MgZnO2 [P3m1]
functional: DFT (PBEsol)
min. optical phonon freq. at Γ (imag. as negative): 65.06 cm⁻¹
direction-averaged optical dielectric constant: 3.821
directionally averaged long-wavelength refractive index: 1.955

tetragonal RbCd2AsS [No. 119]
functional: DFT (PBE)
min. optical phonon freq. at Γ (imag. as negative): 20.47 cm⁻¹

rhombohedral NiAg [No. 166], P = 1.5 GPa
functional: EAM (force field)
min. optical phonon freq. at Γ (imag. as negative): 95.14 cm⁻¹

monoclinic LaTaO4 [No. 13], +1% [001] uniaxial strain, lateral dimensions fixed
functional: r2SCAN meta-GGA
min. optical phonon freq. at Γ (imag. as negative): 99.18 cm⁻¹

tetragonal AlSi2TaO8 [No. 119]
functional: SevenNet-0 (machine-learned potential)
min. optical phonon freq. at Γ (imag. as negative): -155.5 cm⁻¹

trigonal HgZnSe2 [No. 156], constrained to the HgZnS2 lattice
functional: Stillinger-Weber (force field)
min. optical phonon freq. at Γ (imag. as negative): 75.52 cm⁻¹

B1 HfN, -1.2% biaxial strain parallel to (001)
functional: optB88-vdW
min. optical phonon freq. at Γ (imag. as negative): 479.7 cm⁻¹

monoclinic InAl3O6 [No. 8]
functional: SevenNet-l3i5 (machine-learned potential)
min. optical phonon freq. at Γ (imag. as negative): 80.71 cm⁻¹

Ga2TeSe [P-6m2], at 4 GPa
functional: PET-OMat-S+D3(BJ) (machine-learned potential)
min. optical phonon freq. at Γ (imag. as negative): 30.28 cm⁻¹

tetragonal rutile SnO2
functional: SevenNet-0 (machine-learned potential)
min. optical phonon freq. at Γ (imag. as negative): 109.4 cm⁻¹

LiOH [P4/nmm], -1% biaxial strain in the (001) plane
functional: PBE+D3(BJ)
min. optical phonon freq. at Γ (imag. as negative): 287.1 cm⁻¹
direction-averaged optical dielectric constant: 2.375
directionally averaged long-wavelength refractive index: 1.541
linear birefringence (e-ray index minus o-ray index): -0.040
experiment: unstrained LiOH (P4/nmm): refractive index 1.464 (at 589 nm)

wurtzite InN [P63mc], +0.75% uniaxial strain along [1-100]
functional: PET-OMat-S (machine-learned potential)
min. optical phonon freq. at Γ (imag. as negative): 87.47 cm⁻¹

TiAl [P-6m2], +0.8% biaxial strain in the (11-20) plane
functional: EAM (force field)
min. optical phonon freq. at Γ (imag. as negative): 79.28 cm⁻¹

GdGa3O6 [R3]
functional: SevenNet-l3i5 (machine-learned potential)
min. optical phonon freq. at Γ (imag. as negative): 124.2 cm⁻¹

tetragonal Ca2AuGaO4 [No. 123]
functional: MACE-MPA-0 (machine-learned potential)
min. optical phonon freq. at Γ (imag. as negative): -141.4 cm⁻¹

half-Heusler YPtBi
functional: CHGNet 0.3.0 (machine-learned potential)
min. optical phonon freq. at Γ (imag. as negative): 72.86 cm⁻¹